| Crystal | Space group | System | Theory | Remark | Result | measured |
|---|---|---|---|---|---|---|
| TiTaC2 | C2/m | +1.5% uniaxial strain along [001] | DFT (PBEsol) | - | volume 10.6 Å³/atom | - |
| ordered Ge0.5Si0.5O2 | C2, #5 | at 6 GPa | DFT-LDA | - | electron effective mass 0.53 m_e | - |
| antiferrodistortive SrTiO3 | - | -1% biaxial strain in the (001) plane | rigid-ion Morse (force field) | doubtful | volume 12.0 Å³/atom | unstrained SrTiO3 (I4/mcm): volume 11.84 Å³/atom (diffraction) |
| Rb4CdNi3F12 | R-3m | - | PBE+U | - | formation energy -2.66 eV/atom | - |
| ordered Mg0.5Zn0.5O | Pmc21, #26 | +1.6% uniaxial strain along [100] | r2SCAN meta-GGA | - | electron effective mass 0.30 m_e | - |
| ordered SnS1.75Se0.25 | Cm, #8 | +2% uniaxial strain along [001] | PBE+D3(BJ) | - | electron effective mass 0.39 m_e | - |
| Ge3S2Se | I4/mmm | - | DFT (PBE) | - | volume 21.0 Å³/atom | - |
| wurtzite AlP | P63mc | - | DFT (PBEsol) | - | bulk modulus 87 GPa | AlP (F-43m): bulk modulus 95 GPa |
| PbSi3C2Ge2 | Amm2, #38 | - | DFT (PBE) | doubtful: it includes the strain energy of another functional's geometry | formation energy 0.51 eV/atom | - |
| L12 Fe3Ga | Pm-3m | -2.4% uniaxial strain along [001] | DFT-LDA | - | density of states within about 0.2 eV of the Fermi level 0.768 states/eV per atom; spin polarisation near the Fermi level 3.50 %; largest spin moment on one atom 2.158 μB; energy relative to the unstrained cell 1.329 meV/atom; uniaxial stress, positive in tension -1.286 GPa | unstrained Fe3Ga (Fm-3m): ordered moment 2.5 μB (for Fe) |
| K2AgSbBr6 | Fm-3m, #225 | at 3 GPa | SevenNet-l3i5 (machine-learned potential) | - | volume 32.2 Å³/atom | - |
| In3GaN4 | P3m1 | +1.6% uniaxial strain along [0001], other dimensions held | GFN1-xTB (tight binding) | - | energy relative to the unstrained cell 1.918 meV/atom; uniaxial stress, positive in tension 2.356 GPa | - |
| Co2PdPt | P21/m, #11 | - | MACE-MPA-0 (machine-learned potential) | - | shear modulus (Hill average) 83.85 GPa; Young's modulus (Hill average) 221.8 GPa; Poisson's ratio (Hill average) 0.323; longitudinal speed of sound in a polycrystal 4.988 km/s; transverse speed of sound in a polycrystal 2.553 km/s; elastic Debye temperature 357.3 K | - |
| rutile-type SiO2 | - | at 3 GPa | SevenNet-l3i5+D3(BJ) (machine-learned potential) | - | volume 7.8 Å³/atom | SiO2 (P42/mnm) at ambient pressure: volume 7.77 Å³/atom (300 K, diffraction) |
| ZrTiSe2S2 | P3m1, #156 | +0.5% biaxial strain in the (0001) plane | PBE+D3(BJ) | - | lattice constant a 3.573 Å; lattice constant c 23.09 Å; density 4.699 g/cm³; mean distance to the nearest neighbour 2.555 Å; shortest distance from Zr to its first shell of neighbours 2.543 Å; longest distance from Zr to its first shell of neighbours 2.659 Å | - |
| InScN2 | P3m1 | - | MACE-MPA-0 (machine-learned potential) | - | volume 15.2 Å³/atom | - |
| W3ReS8 | P-6m2, #187 | at 1.5 GPa | PBE+D3(BJ) | - | volume 16.9 Å³/atom | - |
| MgCdZn2O4 | Pmm2, #25 | - | DFT (PBE) | - | calculated smallest direct gap 0.670 eV | - |
| Ge4SSe3 | P-1 | - | r2SCAN meta-GGA | doubtful: it includes the strain energy of another functional's geometry | energy relative to the Pm order -0.673 meV/atom | - |
| ordered MoSe0.5Te1.5 | P-3m1, #164 | P-3m1 order with 20% unlike pairs | DFT-LDA | - | volume 23.4 Å³/atom | - |
| Y4ZnP4O | P-43m, #215 | - | DFT (PBEsol) | - | volume 20.0 Å³/atom | - |
| HfSiO4 | F-43m, #216 | -0.8% biaxial strain in the (001) plane | DFT (PBEsol) | - | volume 23.0 Å³/atom | unstrained HfSiO4 (I41/amd): volume 10.73 Å³/atom (diffraction) |
| ScReC2 | P63/mmc, #194 | - | DFT (PBEsol) | - | density of states within about 0.2 eV of the Fermi level 0.055 states/eV per atom | - |
| HgPdSi2 | Cmcm | - | DFT (PBE) | - | density of states within about 0.2 eV of the Fermi level 0.462 states/eV per atom | - |